DFT results

r2SCAN+U gives Ir2NiO5 (space group Cm) (remark: the magnetic order is undecided) a largest atomic magnetic moment of 1.62 μB, a magnetization of 0.00 T, an absolute value of the spin polarization at EF of 0.00 % and an energy advantage of parallel spin alignment over the best alternative arrangement of -3 meV per magnetic atom.

DFT-r2SCAN gives NbSrO2 (space group P-1) a heat of formation of -2.61 eV atom⁻¹.

r2SCAN+U gives Mo2Fe3LiO8 (space group C2/m) a magnetic moment per atom of 0.00 μ_B/atom.

r2SCAN+rVV10 predicts that Cs2S2 (space group Immm) has a V/N of 41.5 Å3/atom. Experimentally, Cs2S2 (Immm) has a volume of 43.97 Å³/atom (diffraction).

DFT-r2SCAN gives the CdPo (211) surface (space group F-43m) a specific surface energy of 0.30 J/m².

DFT-r2SCAN predicts that Ga4O5 (space group C2/m) has a heat of formation of -1.90 eV atom⁻¹.

DFT-r2SCAN predicts that Al2Pt5La (space group I4/mmm) has a magnetic moment per atom of 0.00 μ_B/atom.

DFT-r2SCAN gives LiMgMn2Ge2 (space group P4mm) a K0 of 55 GPa.

r2SCAN+rVV10 predicts that Au5Ti2As2 (space group Cmcm) has a theoretical density of 13.07 g/cm³, a signed distance to the hull of all other phases (positive above) of 46 meV/atom, a cohesive energy Ec of 4.33 eV atom⁻¹ and an electronic density of states at the Fermi level N(EF) of 0.50 per eV per atom.

DFT-r2SCAN predicts that ScPS4 (space group P2_1/c) has a V/N of 26.3 Å3/atom.

r2SCAN+rVV10 gives Cu2Hg2SiSe5 (space group C2221) a V/N of 23.1 Å3/atom.

r2SCAN+rVV10 predicts that In2GeTe4 (space group Cmc2_1) has a heat of formation of -0.26 eV atom⁻¹.

DFT-r2SCAN predicts that Al3BO6 (space group P-1) has a V/N of 8.2 Å3/atom.

DFT-r2SCAN gives Zr2Na3ClO6 (space group Cm) a theoretical density of 3.62 g/cm³, a signed distance to the hull of all other phases (positive above) of 197 meV/atom and a cohesive energy Ec of 5.24 eV atom⁻¹.

r2SCAN+rVV10 gives BeZnMgS3 (space group Cc) a heat of formation of -1.26 eV atom⁻¹.

r2SCAN+U gives Zn2FeScO5 (space group Pca21) a V/N of 11.6 Å3/atom.

r2SCAN+rVV10 gives VSe (space group P6_3/mmc) a G of 53 GPa and a tensile modulus of 132 GPa.

r2SCAN+rVV10 predicts that MoGaYO6 (space group P2_1/c) has a heat of formation of -2.64 eV atom⁻¹.

r2SCANh predicts that GaAlO3 (space group R32) has a magnetic moment per atom of 0.00 μ_B/atom.

r2SCAN+U gives MnCoYO5 (space group P-1) a largest atomic magnetic moment of 2.95 μB and a magnetization of 0.88 T.

DFT-r2SCAN predicts that HfPtBa2O6 (space group P6_3/mmc) has a heat of formation of -2.71 eV atom⁻¹.

r2SCAN+U gives Ti3O5 (space group C2/c) a calculated direct gap Eg^dir of 1.10 eV. Experimentally, Ti3O5 (C2/m) has a band gap of 0.14 eV.

r2SCAN+DMFT at 600 K with a fixed double counting, paramagnetic gives PdNiTi2 (space group Pmm2) an Eg (DMFT, paramagnetic) of 0.0 eV, a DMFT mass renormalization of 1.24, a linear specific-heat coefficient γ (DMFT, per f.u.) of 12.0 mJ/(mol K²), a maximum root-mean-square z component of the instantaneous local moment in DMFT of 1.63 μB and a largest long-lived local moment along one axis in paramagnetic DMFT of 0.21 μB.

DFT-r2SCAN gives Zr2HfO6 (space group P2_1/c) a V/N of 11.7 Å3/atom.

DFT-r2SCAN gives CsV2As2 (space group I4/mmm) a theoretical density of 4.97 g/cm³, a cohesive energy Ec of 3.73 eV atom⁻¹ and an electronic density of states at the Fermi level N(EF) of 0.306 per eV per atom.

r2SCAN+rVV10 gives W2S5 (space group P1) a heat of formation of -0.78 eV atom⁻¹.

r2SCAN+rVV10 gives BaMn2Sb2 (space group I4/mmm) a theoretical density of 5.89 g/cm³, a signed distance to the hull of all other phases (positive above) of -83 meV/atom and a cohesive energy Ec of 3.68 eV atom⁻¹.

derived from diffusion Monte Carlo on cohesion (with LDA's fixed nodes) and from the RPA on formation and cohesion (on r2SCAN's orbitals) gives BeBaSiO4 (space group P6_3) a RPA underestimation of the cohesive energy of 0.28 eV atom⁻¹.

DFT-HSE06 predicts that LiAlB4C4 (space group Cmce) has a calculated direct gap Eg^dir of 1.86 eV.

r2SCAN+rVV10 gives Sc2ZrO5 (space group P21/c) (no spin) a heat of formation of -3.79 eV atom⁻¹.

DFT-r2SCAN gives CrAlZn3N4 (space group P1) (remark: the magnetic order is undecided) a magnetic moment per atom of 0.14 μ_B/atom.

DFT-r2SCAN predicts that MnGe2O6 (space group P42/mnm) has a heat of formation of -1.88 eV atom⁻¹.